Computed values

At the PBE level, Gd3SnC [Pm-3m] shows a net magnetic moment of 4.29 μB/atom.
At the PBEsol level, Pb2ZrTiO6 [P4mm] shows a volume of 13.4 Å³/atom.
According to r2SCAN, Ge$_4$SSe$_3$ [Pm, monoclinic] has a mean electron effective mass of 0.30 m_e.
At the PET-MAD-S 1.6 (machine-learned potential) level, TlGaAlSb$_3$ [P3m1, trigonal] shows a bulk modulus of 46 GPa.
At the PBE level, K2HgTiTe4 [I-42m] (-4.5% biaxial strain in the (001) plane, other dimensions held) shows a mean distance to the nearest neighbour of 2.891 Å, a shortest distance from K to its first shell of neighbours of 3.496 Å and a longest distance from K to its first shell of neighbours of 3.671 Å.
At the SevenNet-0 (machine-learned potential) level, In$_2$ScAlO$_4$ [P-3m1, trigonal] (remark: without LO-TO splitting) shows a highest zone-center phonon frequency of 569 cm-1.
At the AM05 level, manganese diboride [P6/mmm, hexagonal] ((11-20) in-plane biaxial strain of -3.6%, no out-of-plane cell relaxation) (remark: not the ground state) shows a density of states within about 0.2 eV of the Fermi level of 0.318 states/eV per atom, a mean Fermi velocity of 4.965 10⁵ m/s, a spin polarisation near the Fermi level of -3.24 % and a largest spin moment on one atom of 1.550 μB. Experimentally, unstrained MnB2 (P6/mmm) has an ordered moment of 2.6 μB (powder, for Mn, neutron diffraction).
At the PBEsol level, Ca$_2$ScAsO$_6$ [I4/m, tetragonal] shows a calculated smallest direct gap of 3.274 eV.
At the PET-MAD-S 1.6 (machine-learned potential) level, HgGeO₃ [R32] (ε_biax = -1% in the (0001) plane) shows a volume of 11.5 Å³/atom.
At the PBEsol level, La$_2$PdCoSi$_4$ [Amm2, orthorhombic] shows a lattice constant a of 6.514 Å, a lattice constant b of 3.928 Å, a lattice constant c of 11.48 Å, a density of 6.283 g/cm³, a mean distance to the nearest neighbour of 2.520 Å and a shortest distance from Pd to its first shell of neighbours of 2.439 Å.
According to PBE, Dy$_{11}$Ni$_4$In$_9$ [Cmmm, orthorhombic] has a formation energy of -0.54 eV/atom.
According to PBE, CuAu-ordered InGaP$_2$ has a volume of 23.6 Å³/atom.
At the PBE level, LaHfNO2 [Pmma] shows a calculated smallest direct gap of 1.390 eV. Experiment gives LaHfNO2 (Pnma) a band gap of 3.35 eV.
At the PBEsol level, MnCoPt$_6$ [P4mm, tetragonal] (under uniaxial strain of +1.5% in the [100] direction) shows a calculated band gap of 0.00 eV.
At the PBEsol level, Cd4SnSiO8 [I-4] (+1.5% uniaxial strain along [001]) shows a lattice constant a of 7.589 Å, a lattice constant c of 7.062 Å, a density of 5.916 g/cm³, a mean distance to the nearest neighbour of 1.917 Å, a shortest distance from Si to its first shell of neighbours of 1.658 Å and a longest distance from Si to its first shell of neighbours of 1.658 Å.
At the PBEsol level, rock-salt TiN [Fm-3m] (+1.5% uniaxial strain along [001]) (remark: without LO-TO splitting) shows a highest zone-center phonon frequency of 541 cm-1.
At the r2SCAN level, ZrTi7N4 [Amm2] (-3% uniaxial strain along [001]) shows a density of states within about 0.4 eV of the Fermi level of 0.471 states/eV per atom, an energy relative to the unstrained cell of 14.13 meV/atom and a uniaxial stress, positive in tension of -12.12 GPa.
According to PBE, half-Heusler NiMnSb [F-43m, cubic] (under uniaxial strain of -1.2% in the [001] direction) has a calculated band gap of 0.00 eV. When unstrained NiMnSb (C1_b half-Heusler, F-43m) is measured, the band gap is 0 eV (metallic, no gap).
At the PBEsol+D3(BJ) level, GaAlN2 [P3m1] shows a formation energy of -1.04 eV/atom.
According to HSEsol, InGaSeTe [P-6m2] (+3.6% uniaxial strain along [11-20], other dimensions held) (remark: doubtful: the step to a band edge, which was taken from another method's bands, may not hold here) has a calculated band gap of 0.00 eV.
At the optB88-vdW level, ZrTi$_4$Nb$_3$N$_8$ [R3m, rhombohedral] (at 10 GPa) shows a density of states within about 0.4 eV of the Fermi level of 0.379 states/eV per atom.
At the PBE+D3(BJ) level, BiSb$_3$Te$_6$ [R3m, rhombohedral] (biaxially strained by -4.5% in the (0001) plane) shows a strain normal to the (0001) plane of 4.608 %.
According to r2SCAN, vacancy-ordered double perovskite cesium hexachlorostannate (biaxially strained by -0.75% in the (001) plane) has a calculated band gap of 3.16 eV. Measurements on unstrained Cs2SnCl6 (vacancy-ordered double perovskite, Fm-3m) find a band gap of 3.9 eV.
According to HSE06, silver copper sulfide [Cmcm, orthorhombic] (biaxially strained by +3% in the (001) plane) has a calculated band gap of 1.17 eV. In the lab, unstrained AgCuS (room-temperature orthorhombic (beta), Cmc21) shows a band gap of 0.9 eV (optical diffuse reflectance).